{"compound": "Ti2CuAl", "space_group": "P4/mmm, no. 123", "method": "PET-OMAD-S (machine-learned potential)", "shear modulus (VRH average) [GPa]": 39.15, "Young's modulus E in the Hill approximation [GPa]": 105.6, "single-crystal elastic constant C11 [GPa]": 141.8, "single-crystal elastic constant C12 [GPa]": 88.34, "single-crystal elastic constant C13 [GPa]": 114.6, "single-crystal elastic constant C33 [GPa]": 145.4}
{"compound": "baddeleyite-type TiO2", "space_group": "P21/c, no. 14", "method": "PET-OMAD-S (machine-learned potential)", "shear modulus (VRH average) [GPa]": 99.75, "Young's modulus E in the Hill approximation [GPa]": 256.5, "Poisson's ratio (Hill)": 0.285, "longitudinal sound velocity vl (polycrystalline) [km/s]": 8.465, "aggregate shear-wave velocity VS [km/s]": 4.638, "θD^el [K]": 726.1, "measured": "TiO2 (P42/mnm): longitudinal speed of sound 9.26 km/s (Voigt-Reuss-Hill average of measured elastic constants); TiO2 (phase not stated): Debye temperature 760 K (calorimetric, low-temperature limit); TiO2 (rutile, P42/mnm): shear modulus 108.1 GPa (isotropic polycrystalline average), Young's modulus 290 GPa, transverse speed of sound 5.04 km/s (isotropic polycrystalline average); TiO2 (tetragonal): Poisson's ratio 0.268 (293 K, polycrystal average from single-crystal data)"}
{"compound": "NaYS2", "space_group": "R-3m", "method": "PET-OMAD-S (machine-learned potential)", "shear modulus (VRH average) [GPa]": 32.26, "Young's modulus E in the Hill approximation [GPa]": 78.84, "Poisson's ratio (Hill)": 0.222, "longitudinal sound velocity vl (polycrystalline) [km/s]": 5.223, "aggregate shear-wave velocity VS [km/s]": 3.123, "θD^el [K]": 366.7}
{"compound": "HgAl2Se4", "space_group": "I-4, no. 82", "system": "on the lattice of HgAl2S4", "method": "PBEsol", "shear modulus (VRH average) [GPa]": 21.91, "Young's modulus E in the Hill approximation [GPa]": 59.63, "single-crystal elastic constant C11 [GPa]": 94.10, "single-crystal elastic constant C12 [GPa]": 50.65, "single-crystal elastic constant C13 [GPa]": 67.04}
{"compound": "PbF2", "space_group": "Fm-3m, no. 225", "method": "PET-OMAD-S (machine-learned potential)", "shear modulus (VRH average) [GPa]": 19.08, "Young's modulus E in the Hill approximation [GPa]": 52.33, "single-crystal elastic constant C11 [GPa]": 95.65, "single-crystal elastic constant C12 [GPa]": 53.61, "single-crystal elastic constant C44 [GPa]": 17.89, "Poisson's ratio (Hill)": 0.371, "measured": "shear modulus 22.97 GPa (fluorite, 300 K, Hill average of single-crystal elastic constants, ultrasonic pulse), Young's modulus 60.6 GPa (β), C11 93.4 GPa (CaF2 type, single crystal, 298 K), C12 47.2 GPa (cubic, single crystal, 300 K), C44 20.84 GPa (single crystal, single-crystal elastic measurement), Poisson's ratio 0.33 (β)"}
{"compound": "L1₂-ordered AgPt3", "method": "PET-OMAD-S (machine-learned potential)", "shear modulus (VRH average) [GPa]": 64.84, "Young's modulus E in the Hill approximation [GPa]": 177.1, "max. Γ phonon freq. (computed cell) [cm^-1]": 202.4, "mixing energy relative to Pt and Ag in the Fm-3m structure [meV/atom]": 29.05, "Poisson's ratio (Hill)": 0.365, "longitudinal sound velocity vl (polycrystalline) [km/s]": 4.025}
{"compound": "KLiSe", "space_group": "P4/nmm, no. 129", "method": "PET-OMAD-S (machine-learned potential)", "shear modulus (VRH average) [GPa]": 15.37, "Young's modulus E in the Hill approximation [GPa]": 38.18, "single-crystal elastic constant C11 [GPa]": 48.69, "single-crystal elastic constant C12 [GPa]": 11.35, "single-crystal elastic constant C13 [GPa]": 16.54, "single-crystal elastic constant C33 [GPa]": 36.36}
{"compound": "HgTe", "space_group": "F-43m, no. 216", "method": "PBEsol", "shear modulus (VRH average) [GPa]": 14.24, "Young's modulus E in the Hill approximation [GPa]": 38.40, "single-crystal elastic constant C11 [GPa]": 52.77, "single-crystal elastic constant C12 [GPa]": 36.79, "single-crystal elastic constant C44 [GPa]": 20.97, "max. Γ phonon freq. (computed cell) [cm^-1]": 132.7, "measured": "shear modulus 14.7 GPa, Young's modulus 39.4 GPa (290 K, Hill average from single-crystal stiffnesses), C11 53.6 GPa (cubic), C12 38.1 GPa (zincblende, 290 K), C44 22.2 GPa"}
{"compound": "TiAgAl2", "space_group": "P-6m2, no. 187", "method": "EAM (force field)", "remark": "doubtful: it relaxed to a cell whose proportions differ from the given one's by over 8%", "shear modulus (VRH average) [GPa]": 25.18, "Young's modulus E in the Hill approximation [GPa]": 68.92, "single-crystal elastic constant C11 [GPa]": 130.4, "single-crystal elastic constant C12 [GPa]": 74.31, "single-crystal elastic constant C13 [GPa]": 54.96, "single-crystal elastic constant C33 [GPa]": 156.4}
{"compound": "MgHg2Te3", "space_group": "I-4m2, no. 119", "method": "PBEsol", "shear modulus (VRH average) [GPa]": 12.89, "Young's modulus E in the Hill approximation [GPa]": 34.88, "single-crystal elastic constant C11 [GPa]": 62.72, "single-crystal elastic constant C12 [GPa]": 23.76, "single-crystal elastic constant C13 [GPa]": 34.12, "single-crystal elastic constant C33 [GPa]": 47.83}
{"compound": "InAl2NAs2", "space_group": "I-4m2, no. 119", "method": "PBEsol", "shear modulus (VRH average) [GPa]": 35.29, "Young's modulus E in the Hill approximation [GPa]": 93.05, "single-crystal elastic constant C11 [GPa]": 148.3, "single-crystal elastic constant C12 [GPa]": 71.83, "single-crystal elastic constant C13 [GPa]": 65.75, "single-crystal elastic constant C33 [GPa]": 92.58}
{"compound": "RuCuAl2", "space_group": "P4/mmm, no. 123", "method": "MACE-MPA-0 (machine-learned potential)", "shear modulus (VRH average) [GPa]": 89.85, "Young's modulus E in the Hill approximation [GPa]": 227.2, "single-crystal elastic constant C11 [GPa]": 289.6, "single-crystal elastic constant C12 [GPa]": 107.3, "single-crystal elastic constant C13 [GPa]": 102.0, "single-crystal elastic constant C33 [GPa]": 250.2}
{"compound": "Nb4Al2CN", "space_group": "P-3m1, no. 164", "method": "PET-MAD-S 1.6 (machine-learned potential)", "shear modulus (VRH average) [GPa]": 113.5, "Young's modulus E in the Hill approximation [GPa]": 281.1, "single-crystal elastic constant C11 [GPa]": 314.5, "single-crystal elastic constant C12 [GPa]": 103.0, "single-crystal elastic constant C13 [GPa]": 120.6, "single-crystal elastic constant C33 [GPa]": 296.7}
{"compound": "tetragonal PtS", "system": "at 3 GPa", "method": "PBEsol", "shear modulus (VRH average) [GPa]": 31.82, "Young's modulus E in the Hill approximation [GPa]": 89.64, "single-crystal elastic constant C11 [GPa]": 224.6, "single-crystal elastic constant C12 [GPa]": 76.40, "single-crystal elastic constant C13 [GPa]": 156.6}
{"compound": "Na7LiS4", "space_group": "P-43m, no. 215", "method": "PBEsol", "shear modulus (VRH average) [GPa]": 17.03, "Young's modulus E in the Hill approximation [GPa]": 43.12, "max. Γ phonon freq. (computed cell) [cm^-1]": 284.6, "ΔE_mix vs. Fm-3m Li2S and Fm-3m Na2S [meV/atom]": 23.41, "Poisson's ratio (Hill)": 0.266, "longitudinal sound velocity vl (polycrystalline) [km/s]": 5.361}
{"compound": "InGa2AlP4", "space_group": "P-42m, no. 111", "method": "PET-OMAD-S (machine-learned potential)", "shear modulus (VRH average) [GPa]": 38.35, "Young's modulus E in the Hill approximation [GPa]": 98.47, "single-crystal elastic constant C11 [GPa]": 108.6, "single-crystal elastic constant C12 [GPa]": 58.43, "single-crystal elastic constant C13 [GPa]": 59.23, "single-crystal elastic constant C33 [GPa]": 112.4}
{"compound": "zinc-blende InSb", "method": "PET-OMAD-S (machine-learned potential)", "shear modulus (VRH average) [GPa]": 23.44, "Young's modulus E in the Hill approximation [GPa]": 60.59, "single-crystal elastic constant C11 [GPa]": 69.50, "single-crystal elastic constant C12 [GPa]": 38.18, "single-crystal elastic constant C44 [GPa]": 30.72, "max. Γ phonon freq. (computed cell) [cm^-1]": 175.3, "measured": "shear modulus 22.1 GPa (isotropic average of measured elastic constants), Young's modulus 61.9 GPa (zincblende, isotropic polycrystal average), C11 67.2 GPa (single crystal, 298 K, adiabatic), C12 37.9 GPa, C44 30.71 GPa (single crystal, 300 K)"}
{"compound": "Ge2Si", "space_group": "I41/amd, no. 141", "method": "PET-OMAD-S (machine-learned potential)", "shear modulus (VRH average) [GPa]": 43.02, "Young's modulus E in the Hill approximation [GPa]": 107.5, "single-crystal elastic constant C11 [GPa]": 137.0, "single-crystal elastic constant C12 [GPa]": 27.22, "single-crystal elastic constant C13 [GPa]": 50.76, "single-crystal elastic constant C33 [GPa]": 112.1}
{"compound": "MgCd2S3", "space_group": "P3m1, no. 156", "method": "PET-OMAD-S (machine-learned potential)", "shear modulus (VRH average) [GPa]": 16.78, "Young's modulus E in the Hill approximation [GPa]": 45.93, "single-crystal elastic constant C11 [GPa]": 86.15, "single-crystal elastic constant C12 [GPa]": 47.17, "single-crystal elastic constant C13 [GPa]": 41.75, "single-crystal elastic constant C33 [GPa]": 91.61}
{"compound": "rock-salt ScN", "method": "PET-OMAD-S (machine-learned potential)", "shear modulus (VRH average) [GPa]": 164.0, "Young's modulus E in the Hill approximation [GPa]": 383.8, "single-crystal elastic constant C11 [GPa]": 408.9, "single-crystal elastic constant C12 [GPa]": 86.37, "single-crystal elastic constant C44 [GPa]": 165.8, "Poisson's ratio (Hill)": 0.170}
{"compound": "Hg3STe2", "space_group": "I-4m2", "method": "PET-OMAD-S (machine-learned potential)", "shear modulus (VRH average) [GPa]": 12.20, "Young's modulus E in the Hill approximation [GPa]": 33.55, "single-crystal elastic constant C11 [GPa]": 70.04, "single-crystal elastic constant C12 [GPa]": 25.25, "single-crystal elastic constant C13 [GPa]": 40.00, "single-crystal elastic constant C33 [GPa]": 52.81}
{"compound": "Cu3Al2InO6", "space_group": "C2/m", "method": "PET-OMAD-S (machine-learned potential)", "shear modulus (VRH average) [GPa]": 62.57, "Young's modulus E in the Hill approximation [GPa]": 166.2, "max. Γ phonon freq. (computed cell) [cm^-1]": 720.6, "ΔE_mix vs. R-3m CuAlO2 and R-3m CuInO2 [meV/atom]": 34.99, "Poisson's ratio (Hill)": 0.328, "longitudinal sound velocity vl (polycrystalline) [km/s]": 6.549}
{"compound": "Cs2HF", "space_group": "P4/mmm, no. 123", "method": "PET-OMAD-S (machine-learned potential)", "shear modulus (VRH average) [GPa]": 9.13, "Young's modulus E in the Hill approximation [GPa]": 23.43, "max. Γ phonon freq. (computed cell) [cm^-1]": 540.1, "ΔE_mix vs. Fm-3m CsF and Fm-3m CsH [meV/atom]": 1.429, "Poisson's ratio (Hill)": 0.283, "longitudinal sound velocity vl (polycrystalline) [km/s]": 2.655}
{"compound": "Li2AuSn", "space_group": "F-43m, no. 216", "system": "at 4 GPa", "method": "PET-OMAD-S (machine-learned potential)", "shear modulus (VRH average) [GPa]": 26.77, "Young's modulus E in the Hill approximation [GPa]": 72.40, "single-crystal elastic constant C11 [GPa]": 92.50, "single-crystal elastic constant C12 [GPa]": 76.40, "single-crystal elastic constant C44 [GPa]": 56.24, "Poisson's ratio (Hill)": 0.352}
{"compound": "ZrAg2Cd", "space_group": "Fm-3m, no. 225", "method": "PET-OMAD-S (machine-learned potential)", "shear modulus (VRH average) [GPa]": 34.77, "Young's modulus E in the Hill approximation [GPa]": 94.30, "single-crystal elastic constant C11 [GPa]": 126.7, "single-crystal elastic constant C12 [GPa]": 100.4, "single-crystal elastic constant C44 [GPa]": 65.05, "Poisson's ratio (Hill)": 0.356}
{"compound": "rock-salt ZrC", "space_group": "Fm-3m, no. 225", "system": "at 16 GPa", "method": "PET-OMAD-S (machine-learned potential)", "shear modulus (VRH average) [GPa]": 167.5, "Young's modulus E in the Hill approximation [GPa]": 418.9, "single-crystal elastic constant C11 [GPa]": 624.8, "single-crystal elastic constant C12 [GPa]": 106.8, "single-crystal elastic constant C44 [GPa]": 124.2, "Poisson's ratio (Hill)": 0.250, "measured": "ZrC (Fm-3m) at ambient pressure: shear modulus 172 GPa (single crystal, 298 K), Poisson's ratio 0.19 (298 K); ZrC (cubic, Fm-3m) at ambient pressure: C11 472 GPa (single crystal, 298 K), C12 98.7 GPa (single crystal, 298 K), C44 159.3 GPa (single crystal, 298 K); ZrC (face-centred cubic, Fm-3m) at ambient pressure: Young's modulus 380 GPa (293 K)"}
{"compound": "MgSe", "space_group": "Cmc21, no. 36", "method": "PET-OMAD-S (machine-learned potential)", "shear modulus (VRH average) [GPa]": 11.29, "Young's modulus E in the Hill approximation [GPa]": 31.43, "max. Γ phonon freq. (computed cell) [cm^-1]": 301.9, "Poisson's ratio (Hill)": 0.393, "longitudinal sound velocity vl (polycrystalline) [km/s]": 4.411, "aggregate shear-wave velocity VS [km/s]": 1.855}
{"compound": "NbFeSb", "space_group": "F-43m", "method": "PET-OMAD-S (machine-learned potential)", "shear modulus (VRH average) [GPa]": 71.15, "Young's modulus E in the Hill approximation [GPa]": 184.8, "single-crystal elastic constant C11 [GPa]": 289.6, "single-crystal elastic constant C12 [GPa]": 84.95, "single-crystal elastic constant C44 [GPa]": 55.58, "Poisson's ratio (Hill)": 0.299}
{"compound": "Cs3RbBr4", "space_group": "Pm-3m, no. 221", "method": "PET-OMAD-S (machine-learned potential)", "shear modulus (VRH average) [GPa]": 5.87, "Young's modulus E in the Hill approximation [GPa]": 15.21, "max. Γ phonon freq. (computed cell) [cm^-1]": 80.95, "ΔE_mix vs. Fm-3m RbBr and Fm-3m CsBr [meV/atom]": 6.129, "Poisson's ratio (Hill)": 0.296, "longitudinal sound velocity vl (polycrystalline) [km/s]": 2.340}
{"compound": "Sn3Se2Te", "space_group": "P-3m1, no. 164", "method": "PBEsol", "shear modulus (VRH average) [GPa]": 30.62, "Young's modulus E in the Hill approximation [GPa]": 76.96, "single-crystal elastic constant C11 [GPa]": 92.43, "single-crystal elastic constant C12 [GPa]": 26.44, "single-crystal elastic constant C13 [GPa]": 40.57, "single-crystal elastic constant C33 [GPa]": 74.65}
{"compound": "MgO", "space_group": "Fm-3m, no. 225", "system": "+1.5% shear strain between [110] and [001]", "method": "PBEsol", "shear modulus (VRH average) [GPa]": 124.8, "Young's modulus E in the Hill approximation [GPa]": 296.2, "E_strained − E_unstrained [meV/atom]": 0.943, "shear component of the stress tensor [GPa]": 2.163, "Poisson's ratio (Hill)": 0.187, "measured": "unstrained MgO (Fm-3m): shear modulus 131 GPa, Young's modulus 310 GPa (ceramic, typical value), Poisson's ratio 0.18 (295 K, Voigt-Reuss-Hill average of measured elastic constants)"}
{"compound": "Na8SO3", "space_group": "Pm-3m, no. 221", "method": "PET-OMAD-S (machine-learned potential)", "shear modulus (VRH average) [GPa]": 23.79, "Young's modulus E in the Hill approximation [GPa]": 59.89, "max. Γ phonon freq. (computed cell) [cm^-1]": 324.3, "ΔE_mix vs. Fm-3m Na2O and Fm-3m Na2S [meV/atom]": 57.73, "Poisson's ratio (Hill)": 0.259, "longitudinal sound velocity vl (polycrystalline) [km/s]": 5.714}